Calculated properties

According to r2SCAN, Ta2Nb7 (space group C2/m) (at 4 GPa) has an average DOS within approximately ±0.2 eV of the Fermi level of 1.345 states/eV per atom. According to PBEsol+DMFT, NiPdGe2O8 (space group Imm2) has a largest persistent d-electron local moment in the paramagnet of 0.046 μ_B and a largest instantaneous d-shell magnetic moment of 1.186 μ_B. At the r2SCAN level, NbW2Pt2Al4 (space group C222) (at 4 GPa) shows a largest Al–ligand distance in the first coordination shell of 2.822 Å and a dilatation ΔV/V of -1.939 %. At the SevenNet-l3i5 (machine-learned potential) level, Cu<sub>6</sub>Ni (space group No. 12) (-0.75% uniaxial strain along [010]) shows a volume of 12 Å³/atom. According to PET-MAD-S 1.6 (machine-learned potential), GaIn<sub>3</sub>PSb<sub>3</sub> (space group No. 6) has a minimum optical phonon frequency ω<sub>min</sub> at the Γ point (imaginary modes negative) of 42.61 cm^-1. According to PBEsol, IrPdPt<sub>2</sub>Si<sub>4</sub> (space group No. 6) (-2.4% uniaxial strain along [001], other dimensions held) has an average DOS within approximately ±0.2 eV of the Fermi level of 0.226 states/eV per atom, a strain energy of 8.937 meV atom⁻¹ and a tension-positive uniaxial stress of -8.316 GPa. According to HSE06, IrLi<sub>2</sub>Mg (space group No. 123) has a calculated E<sub>g</sub> of 0.0 eV. According to PBEsol, GaO<sub>8</sub>Pb<sub>4</sub>Ta (space group No. 65) (on the lattice of Ba4GaTaO8) has a calculated E<sub>g</sub> of 1.8 eV. According to PET-MAD-S 1.6 (machine-learned potential), Au<sub>2</sub>Ge<sub>2</sub>ScY (space group No. 156) has a volume of 20 Å³/atom. At the rVV10 level, CS2 (space group Cmce) (at 1.5 GPa) shows a volume of 22 Å³/atom. According to MACE-MPA-0 (machine-learned potential), AuCoCuSn<sub>3</sub> (space group No. 164) has a ΔH<sub>f</sub> of -0.1 eV/atom. According to HSE06, BiNaO<sub>6</sub>Ti<sub>2</sub> (space group No. 12) has a volume of 15 Å³/atom. At the rVV10 level, C<sub>18</sub>H<sub>12</sub>P<sub>4</sub> (space group No. 2) shows a hole effective mass (harmonic mean over directions) of 1.431 mₑ. According to LDA+SOC, Zr2WGe2 (space group P4/mbm) has a volume of 17 Å³/atom. According to PET-OMAD-S (machine-learned potential), S<sub>4</sub>V<sub>5</sub> (space group No. 87) (+1% uniaxial strain along [001]) has a volume of 14 Å³/atom. Measurements on unstrained S4V5 (I4/m) find a volume of 14.47 Å³/atom (diffraction). According to HSE06, C15 ScIr2 (space group Fd-3m) (on the lattice of UIr2) has an average DOS within approximately ±0.2 eV of the Fermi level of 0.484 states/eV per atom. At the r2SCAN+rVV10 level, Bi<sub>3</sub>NiPt (space group No. 11) (+1.5% uniaxial strain along [001]) shows an average DOS within approximately ±0.2 eV of the Fermi level of 0.463 states/eV per atom. According to HSE06, CaF<sub>6</sub>Re (space group No. 148) (-0.8% uniaxial strain along [0001]) (remark: doubtful: the cell may not be fully relaxed) has an energy at which optical absorption first reaches 10 per micrometre of 8.132 eV, a spectral reflectance at 589 nm of 3.040 %, a 589 nm refractive index of 1.422, a 193 nm refractive index of 1.538 and a k (193 nm) of 0.016. At the PET-OMat-S (machine-learned potential) level, AlTiZn (space group No. 194) shows a modulus of rigidity (Hill average) of 78.87 GPa, a modulus of elasticity (Hill average) of 189.1 GPa, an elastic stiffness constant C<sub>11</sub> of 213.9 GPa, an elastic stiffness constant C<sub>12</sub> of 62.83 GPa, an elastic stiffness constant C<sub>13</sub> of 54.07 GPa and an elastic stiffness constant C<sub>33</sub> of 176.9 GPa. At the LDA level, BrCs<sub>4</sub>F<sub>3</sub> (space group No. 47) shows a calculated minimum direct band gap of 4.154 eV. At the MACE-MPA-0 (machine-learned potential) level, MgZn5Te6 (space group P3m1) shows a ΔH<sub>f</sub> of -0.6 eV/atom. According to SevenNet-0+D3(BJ) (machine-learned potential), Cd<sub>4</sub>HgS<sub>6</sub>Zn (space group No. 1) has a minimum optical phonon frequency ω<sub>min</sub> at the Γ point (imaginary modes negative) of 37.76 cm^-1. At the SevenNet-l3i5 (machine-learned potential) level, CuAgGeS3 (space group Cm) shows a minimum optical phonon frequency ω<sub>min</sub> at the Γ point (imaginary modes negative) of 45.95 cm^-1. At the r2SCAN level, PbSn<sub>2</sub>Te<sub>4</sub>Zn (space group No. 25) shows a lattice parameter a of 4.413 Å, a lattice constant b of 6.322 Å, a c-axis lattice parameter of 9.172 Å, a mass density of 6.622 g cm⁻³ and an average nearest-neighbor distance of 2.959 Å.